ordered MgSe0.6S0.4 (R-3m) / r2SCAN+rVV10 / net magnetization: 0.00 Bohr magnetons per atom
TiCrSi2 (Cmmm) / r2SCAN / net magnetization: 0.00 Bohr magnetons per atom
CaIrO3F (P63/mmc) / r2SCAN / net magnetization: 0.00 Bohr magnetons per atom
SrY2ZnO5 (Pnma) / r2SCAN / net magnetization: 0.00 Bohr magnetons per atom
Mn5Os2Ga (P-4m2) / r2SCAN / net magnetization: 0.60 Bohr magnetons per atom
SrSn2As2 (R-3m) / r2SCAN / net magnetization: 0.00 Bohr magnetons per atom
Y3B2 (Pmma) / r2SCAN (remark: the magnetic order is undecided) / net magnetization: 0.27 Bohr magnetons per atom
Ba2FeCrO5 (Cm) / r2SCAN+U / net magnetization: 0.00 Bohr magnetons per atom
Fe2O(SO4)2·8H2O (P-1) / r2SCAN+U / net magnetization: 0.00 Bohr magnetons per atom
CSb3 (P-3m1) / r2SCAN+rVV10 / net magnetization: 0.00 Bohr magnetons per atom
Ca2CoFe2N3 (Pccn) / r2SCAN / net magnetization: 0.00 Bohr magnetons per atom
Zr3Ti2Mn3 (P6/mmm) / r2SCAN / net magnetization: 0.11 Bohr magnetons per atom
β-FeMoO4 (C2/m) / r2SCAN+U / net magnetization: 0.00 Bohr magnetons per atom
Ru2SiO7 (P2) / r2SCAN+rVV10 / net magnetization: 0.00 Bohr magnetons per atom
FeOsO4 (P21212) / r2SCAN+U / net magnetization: 0.00 Bohr magnetons per atom
FePdSbO5 (P21) / r2SCAN+U+rVV10 / net magnetization: 0.00 Bohr magnetons per atom
Co2VGe (Fm-3m) / r2SCAN / net magnetization: 0.75 Bohr magnetons per atom
AgAu2O4 (Cmmm) / r2SCAN / net magnetization: 0.00 Bohr magnetons per atom
BiIrO3 (P6322) / r2SCAN+rVV10 / net magnetization: 0.00 Bohr magnetons per atom
Pb2S (P-3) / r2SCAN+rVV10 / net magnetization: 0.00 Bohr magnetons per atom
Ti3Nb2Sb (Pmm2) / r2SCAN (remark: the magnetic order is undecided) / net magnetization: 0.00 Bohr magnetons per atom
SrCrSnAs2 (R3m) / r2SCAN / net magnetization: 0.80 Bohr magnetons per atom
CsCoFeO4 (Pna21) / HSE06 / net magnetization: 0.00 Bohr magnetons per atom
Hf2SiN4 (P21/c) / r2SCAN / net magnetization: 0.00 Bohr magnetons per atom
Cu3VO5 (P21/m) / r2SCAN+U / net magnetization: 0.00 Bohr magnetons per atom
TiAs (P63/mmc) / PBEsol / net magnetization: 0.00 Bohr magnetons per atom
Mg3RuO5 (Cmc21) / r2SCAN (remark: the magnetic order is undecided) / net magnetization: 0.22 Bohr magnetons per atom
Mn3NiCu2 (P42/mmc) / r2SCAN / net magnetization: 0.00 Bohr magnetons per atom
SrCa3Cr4O8 (Pmm2) / r2SCAN+U / net magnetization: 0.00 Bohr magnetons per atom
CoNi6 (P-6m2) / r2SCAN / net magnetization: 0.88 Bohr magnetons per atom
KCrSe2 (Fd-3m) / r2SCAN+rVV10 / net magnetization: 0.75 Bohr magnetons per atom; vs experimental value: KCrSe2 (R-3m): saturation moment per atom = 0.6825 μB (in a saturating field, 2 K, vibrating-sample magnetometry)
CaLaNiN2 (I4mm) / PBEsol (remark: the magnetic order is undecided) / net magnetization: 0.20 Bohr magnetons per atom